Computed values

A neutral Cl vacancy in CsKTeCl6 [F-43m] (36-atom cell) was studied in hybrid DFT (HSE06) (remark: doubtful), where its calculated widest band gap in the vicinity of the Fermi level equals 1.688 eV and its total magnetization of the cell equals 1 μB.
A neutral O vacancy (V_{O}) (site 5 of 6) in MgZn2O3 [P3m1] (36-atom host supercell) was studied in DFT (LDA), where its calculated widest band gap in the vicinity of the Fermi level equals 1.102 eV and its calculated electronic gap between occupied and empty levels equals 1.102 eV. In experiments on MgZn2O3 (alloy, P63mc), the band gap is 3.99 eV (film, optical transmission).
A neutral Ga-on-Al antisite defect (Ga_{Al}) (site 2 of 2) in InGaAl2O6 [R3] (40-atom host supercell) was studied in PW91, where its calculated widest band gap in the vicinity of the Fermi level equals 2.906 eV and its calculated electronic gap between occupied and empty levels equals 2.906 eV.
Within LDA+SOC, Mo2SSe2Te [P3m1] is found to have a calculated widest band gap in the vicinity of the Fermi level of 0.309 eV and a calculated electronic gap between occupied and empty levels of 0.309 eV.
Within DFT (LDA), a neutral Ga vacancy (V_{Ga}) (site 1 of 3) in ordered In0.5Ga0.5P [Cm] (36-atom host supercell) is found to have a calculated widest band gap in the vicinity of the Fermi level of 0.702 eV and a calculated electronic gap between occupied and empty levels of 0.000 eV. In experiments on undoped In0.5Ga0.5P (alloy, F-43m), the band gap is 1.9 eV (295 K).
A B-on-C substitution (B_{C}) (site 3 of 3) in 6H-SiC [P6_3mc] (1 out of 24) was studied in GFN1-xTB (tight binding), where its calculated widest band gap in the vicinity of the Fermi level equals 1.718 eV and its calculated electronic gap between occupied and empty levels equals 0.000 eV. In the lab, undoped SiC (6H, P63mc) shows a band gap of 2.9 eV (300 K, indirect).
SnGe2SeTe2 [P3m1] was studied in rev-vdW-DF2, where its calculated widest band gap in the vicinity of the Fermi level equals 0.512 eV and its calculated electronic gap between occupied and empty levels equals 0.512 eV.
N substituting for O (site 2 of 3) in WO3 [P21/c] (8.33% N) was studied in hybrid DFT (HSE06) (remark: doubtful), where its calculated widest band gap in the vicinity of the Fermi level equals 0.673 eV. As measured, undoped WO3 (phase not stated) has a band gap of 2.7 eV (indirect, approximate).